DFT results

With CAM-B3LYP, we obtain for a neutral osmium self-interstitial in cubic Sr2OsH6 (space group Fm-3m, cubic) (72-atom cell) (remark: doubtful) a calculated largest eigenvalue gap in the neighborhood of the Fermi level of 2.801 eV.
With DFT (PBEsol), we obtain for a substitutional bromine impurity at the oxygen site (site 3 of 3) in monoclinic MgLa2TiO6 (space group P2_1/c, monoclinic) (1 in 24) a calculated largest eigenvalue gap in the neighborhood of the Fermi level of 3.248 eV and a calculated energy gap between occupied and unoccupied states of 0.000 eV.
Calculations on a substitutional bismuth impurity at the silicon site in tetragonal Na2CdSiSe4 (space group I-4, tetragonal) (1 in 4) with HSE12s yield a calculated largest eigenvalue gap in the neighborhood of the Fermi level of 1.397 eV, a calculated energy gap between occupied and unoccupied states of 0.588 eV, a total magnetization of the cell of 1 μB and a highest spin magnetic moment among all atomic sites of 0.140 μB.
With HSE06 hybrid DFT, we obtain for a substitutional cadmium impurity at the copper site in chalcopyrite CuBS2 (1 in 10) a calculated largest eigenvalue gap in the neighborhood of the Fermi level of 2.622 eV and a calculated energy gap between occupied and unoccupied states of 0.000 eV. As measured, undoped CuBS2 (I-42d) has a band gap of 3.61 eV (powder, UV-Vis diffuse reflectance).
With r2SCAN meta-GGA, we obtain for neutral antisite sulfur on the selenium sublattice in orthorhombic CaAl2S2Se2 (space group Cccm, orthorhombic) (56-atom cell) a calculated largest eigenvalue gap in the neighborhood of the Fermi level of 3.775 eV and a calculated energy gap between occupied and unoccupied states of 3.775 eV.
With r²SCAN0, we obtain for As substituting for O (site 4 of 5) in Sr2Ta2O7 (space group Cmcm) (1 in 28) (remark: doubtful) a calculated largest eigenvalue gap in the neighborhood of the Fermi level of 2.606 eV. Experiment gives undoped Sr2Ta2O7 (Cmcm) a band gap of 4.6 eV.
With r²SCAN+rVV10, we obtain for a substitutional silicon impurity at the aluminum site (site 2 of 3) in rhombohedral Ga5Al3As8 (space group R3m, rhombohedral) (1 in 9) a calculated largest eigenvalue gap in the neighborhood of the Fermi level of 1.178 eV and a calculated energy gap between occupied and unoccupied states of 0.000 eV.
Calculations on YBiO4 (space group P2/c) with HSE06 hybrid DFT (remark: doubtful: this method may have relaxed the cell to another structure than the given one) yield a calculated largest eigenvalue gap in the neighborhood of the Fermi level of 2.940 eV and a calculated energy gap between occupied and unoccupied states of 2.515 eV.
Calculations on a substitutional phosphorus impurity at the sulfur site in tetragonal BeZnS2 (space group P-4m2, tetragonal) (1 in 16) with GW (G0W0 from HSE06) yield a calculated largest eigenvalue gap in the neighborhood of the Fermi level of 2.282 eV and a calculated energy gap between occupied and unoccupied states of 1.380 eV.
Calculations on In2S3 (space group P1) with HISS yield a calculated largest eigenvalue gap in the neighborhood of the Fermi level of 2.164 eV and a calculated energy gap between occupied and unoccupied states of 2.164 eV. Measurements on In2S3 (I41/amd) find a band gap of 2.12 eV (powder, optical characterisation).
Calculations on neutral antisite selenium on the sulfur sublattice in monoclinic PbSn2S2Se (space group P2_1, monoclinic) (24-atom cell) with GW (G0W0 from HSE06) (remark: doubtful) yield a calculated largest eigenvalue gap in the neighborhood of the Fermi level of 0.275 eV and a calculated energy gap between occupied and unoccupied states of 0.275 eV.
Calculations on a substitutional magnesium impurity at the sodium site in rhombohedral Cs2NaCoF6 (space group R-3m, rhombohedral) (1 in 4) with r²SCAN0 (remark: doubtful) yield a calculated largest eigenvalue gap in the neighborhood of the Fermi level of 3.716 eV.